Calculated properties

Crystal; Symmetry; System; Theory; Volume [Å³ per atom]; lab value
magnesium cadmium selenide (Mg₃CdSe₄); P-43m; -; GGA-PBEsol; 26.6; -
antifluorite K₂S; -; uniaxial [111] strain of +1%; GGA-PBEsol; 33.1; unstrained K2S (Fm-3m): volume = 33.65 Å³/atom (diffraction)
B₂AsSb; R3m; uniaxial [0001] strain of +0.75%; RPBE; 16.6; -
fcc Cu; -; +2.25% (001) biaxial strain; r²SCAN; 11.5; unstrained Cu (Fm-3m): volume = 11.60 Å³/atom (diffraction)